formula, space group, system, method, remark, result, observed
YSc2B6, P6/mmm, -, DFT-r2SCAN, -, shear modulus 186 GPa; Young's modulus 418 GPa, -
Fe3 Rh1, "Pm-3m, No. 221", transition: Curie, PBE linear response, -, Curie-Weiss temperature by linear response 1270 K; magnon bandwidth by linear response 574 meV, -
O3 Se1 Sr1, "Pnma, No. 62", -, DFT-PBE, -, volume 17.3 Å³ per atom, "O3 Se1 Sr1 (P21/m): volume 15.29 Å³/atom (295 K, diffraction)"
Ag1 Ga1 Ge1 Se4, "I-4, No. 82", -, DFT-HSE06, -, calculated least direct gap 2.22 eV, "Ag0.5Ga0.5Ge0.5Se2 (alloy, I-42d): band gap 1.86 eV"
K1 Na1 O1, "P-43m, No. 215", -, r2SCANh, -, calculated band gap 3.24 eV, -
bcc Nb, -, -, DFT-PBE, -, volume 18.1 Å³ per atom, volume 18.56 Å³/atom (diffraction)
Na2Nb3Tc3Te6, P-6, -, DFT-HSE06, -, calculated band gap 0.85 eV, -
Be6Nb2VN9, P1, -, DFT-r2SCAN, -, volume 9.3 Å³ per atom, -
double perovskite Ca3TeO6, -, -, DFT-r2SCAN, -, volume 13.0 Å³ per atom, -
Hf2Ni7Si5, I4/mmm, -, DFT-r2SCAN, -, mismatch between the filled Ni d states and palladium's 0.22 eV, -
Cd1 Mn3 O4, "R-3m, No. 166", -, r2SCAN+U, -, net moment 0.00 μB per atom, -
Pt1 Ru1 Sn2 Ta2, "P-4m2, No. 115", -, DFT-r2SCAN, -, bulk modulus 183 GPa, -
Be1 Ge1 Li2 O4, "Pc, No. 7", -, r2SCANh, -, energy of formation -2.39 eV per atom, -
As1 Ba6 H1 Pb2, "Fm-3m, No. 225", -, r2SCAN+rVV10, -, net moment 0.00 μB per atom, -
Hf1 Pd1 Se2, "P-3m1, No. 164", -, HSEsol, -, net moment 0.00 μB per atom, -
spinel MgAl2Se4, -, -, r2SCAN+rVV10, -, energy of formation -1.12 eV per atom, -
Mn1 O6 Tb1 W1, "Pna2_1, No. 33", -, r2SCAN+U, 4f levels left out, calculated band gap 1.12 eV, -
Li1 O2 V1, "Cm, No. 8", -, DFT-PBE, -, net moment 0.00 μB per atom, -
Ca6N, R-3, -, r2SCAN+rVV10, -, net moment 0.00 μB per atom, -
B2 CsCl, -, start: r²SCAN, G0W0 from r2SCAN, -, least direct gap by G0W0 from r2SCAN 8.40 eV; excess of the least direct gap over the band gap by G0W0 from r2SCAN 0.00 eV, band gap 8.3 eV
Be1 Na1 P1, "P4/nmm, No. 129", -, r2SCAN+rVV10, -, density 2.24 g/cm³; energy above competing phases 20 meV/atom; cohesive energy 3.42 eV/atom, -
B6 Cr4 O15, "P2_1, No. 4", -, r2SCAN+U, -, calculated band gap 3.50 eV, -
Br3 Cs1 Cu2, "Cmcm, No. 63", -, r2SCAN+rVV10, -, energy of formation -0.93 eV per atom, -
Cr1 I4 V1, "Imma, No. 74", -, r2SCAN+rVV10, -, largest atomic moment 3.76 μB; magnetisation 0.42 T; lead of parallel spins over the best other order 4 meV per magnetic atom, -